Simulation summary

| Formula | Symmetry | System | Functional | Calculated bandgap energy [eV] | measured |
|---|---|---|---|---|---|
| Al3GaN4 | P-4m2, No. 115 | ε_biax = -3.6% in the (001) plane, all other strains zero | sX-LDA | 4.14 | Al0.75Ga0.25N (alloy, wurtzite, P63mc): band gap = 5.25 eV (film, 300 K, deep-UV photoluminescence) |
| Cu3Sn | P6_3/mmc, No. 194 | +1% (0001) biaxial strain | HSE | 0.00 | unstrained Cu3Sn (phase not stated): band gap = 0 eV (a metal, no gap) |
| CuNi4Sc | F-43m, No. 216 | at 2 GPa | HISS | 0.00 | - |
| Ag2MgS4Si | I-42m, No. 121 | at 4 GPa | r²SCAN | 2.18 | - |
| Cd5S3Te2 | I-4m2, No. 119 | [001] axis strained uniaxially by -2.25% | GGA-PBEsol | 0.51 | CdS0.6Te0.4 (alloy): optical gap = 1.54 eV (film, direct allowed transition, Tauc plot) |
| AlCu2InS2Se2 | P1, No. 1 | - | HISS | 2.39 | - |
| AlAs4GaIn2 | P-4m2, No. 115 | - | HSE | 1.12 | - |
| Cd4S3SeTe2Zn2 | C2, No. 5 | - | revPBE0 | 2.12 | - |